When BaCu₂O₃ in No. 141 is calculated with HSE, the theoretical direct band gap is 2.76 eV, the crystal density is 5.99 g/cc and the E_compound − E_competing phases is 46 meV per atom.
We ran r²SCAN on CuLiMg₃Se₄ in No. 111 (nonmagnetic calculation) and found that its theoretical direct band gap is 1.88 eV.
When LiNiO2 in P21/c is calculated with r2SCAN+U, the theoretical direct band gap is 1.09 eV. Experimentally, LiNiO2 (R-3m) has a band gap of 0.4 eV (powder).
When FeGeO₅V in No. 15 is calculated with r2SCAN+U, the theoretical direct band gap is 0.87 eV.
When Ga₂S₅Si in No. 166 is calculated with r2SCAN+rVV10, the theoretical direct band gap is 1.13 eV.
When MnO₃Sr₂ in No. 31 is calculated with HSE, the theoretical direct band gap is 2.51 eV.
We ran HSE on Ba₂MoNbO₆ in No. 194 and found that its theoretical direct band gap is 1.35 eV, its crystal density is 6.69 g/cc and its E_compound − E_competing phases is 27 meV per atom.
When Ba2MnF7 in Cc is calculated with r2SCAN+U, the theoretical direct band gap is 1.82 eV.
When LaS₄V in No. 14 is calculated with r2SCAN+rVV10, the theoretical direct band gap is 0.36 eV.
When antiperovskite Mg₃NP is calculated with HSE, the theoretical direct band gap is 2.50 eV.
When O₄OsY in No. 14 is calculated with HSE, the theoretical direct band gap is 2.26 eV, the crystal density is 7.86 g/cc and the E_compound − E_competing phases is -31 meV per atom.
We ran HSE on Cd₃Fe₂Li₅Mn₂Rb₇Se₁₄ in No. 22 and found that its theoretical direct band gap is 2.32 eV.
We ran HSE on orthoferrite FeO₃Tb (remark: 4f levels left out) and found that its theoretical direct band gap is 3.62 eV and its theoretical band gap with SOC is 3.62 eV.
When AlH₄NNa₄ in No. 36 is calculated with r2SCAN+rVV10, the theoretical direct band gap is 2.68 eV.
We ran HSE on In₆IrO₁₂ in No. 148 and found that its theoretical direct band gap is 1.91 eV.
When BaCuNbS₄ in No. 82 is calculated with HSE, the theoretical direct band gap is 3.04 eV.
When Na3FeF6 in P21/c is calculated with HSE, the theoretical direct band gap is 5.39 eV.
We ran HSE on Ag₅F₁₂Li₂ in No. 2 and found that its theoretical direct band gap is 2.80 eV.
We ran HSE on GeMgP₂ in No. 122 and found that its theoretical direct band gap is 2.11 eV. Experimentally, GeMgP2 (sphalerite, F-43m) has a band gap of 2.0 eV.
We ran r²SCAN on B₂H₇Li in No. 5 and found that its theoretical direct band gap is 6.86 eV.
We ran r2SCAN+rVV10 on AlF₄SSm in No. 12 (remark: 4f levels left out) and found that its theoretical direct band gap is 1.44 eV.
We ran r²SCAN on HfTi2O6 in Fddd and found that its theoretical direct band gap is 2.91 eV.
We ran r2SCANh on O₁₁PbTa₄ in No. 13 and found that its theoretical direct band gap is 4.56 eV, its theoretical band gap with SOC is 4.48 eV, its crystal density is 9.05 g/cc and its E_compound − E_competing phases is 17 meV per atom. When O11PbTa4 (R3) is measured, the band gap is 3.8 eV (powder).
When CdIn₄C₄H₁₀F₁₂ in No. 160 is calculated with HSE, the theoretical direct band gap is 1.47 eV and the theoretical band gap with SOC is 1.19 eV.